Simulation summary

formula  space group  theory  result  measured
CsYGeS3  P2_1/m  r²SCAN+rVV10  distance to the next valence band 0.71 eV  -
lead bismuth sulfide (Pb4Bi2S7)  R-3m  DFT-r2SCAN  r2SCAN gap without the coupling 0.84 eV  -
C7H14Ag2N4S2  P-1  r²SCAN+rVV10  mean electron mass 5.40 electron masses  -
yttrium hafnium sulfide (Y2HfS5)  Cmcm  r²SCAN with spin–orbit coupling  valence spin splitting 0.00 meV; valence spin splitting coefficient α 0.00 eV Å; conduction spin splitting 0.00 meV; conduction spin splitting coefficient α 0.00 eV Å  -
Zr2MnCoIr2Al2  P-4m2  DFT-r2SCAN  plasma frequency 2.43 eV; rms Fermi velocity 3.72 ×10⁵ m/s; resistivity times mean free path 35.1 ×10⁻¹⁶ Ω m²; lowest plasma frequency 2.39 eV; highest plasma frequency 2.44 eV; resistivity times mean free path along best axis 35.1 ×10⁻¹⁶ Ω m²  -
AlSiAs3  Pnma  DFT-r2SCAN  shear modulus 53.7 GPa; Young's modulus 130 GPa; Poisson ratio 0.21; density 4.56 g/cm³; hydrostatic bulk modulus 73.2 GPa; universal anisotropy index 0.16  -
tin selenide  P2_1/m  r²SCAN+rVV10  volume 26.8 Å³ per atom  SnSe (Fm-3m): volume = 27.27 Å³/atom (diffraction)
AgPtAuO4  Imma  DFT-r2SCAN  mean Bader charge (Ag) 0.74 e; mean Bader charge (Pt) 1.64 e; mean Bader charge (Au) 1.12 e; mean Bader charge (O) -0.87 e  -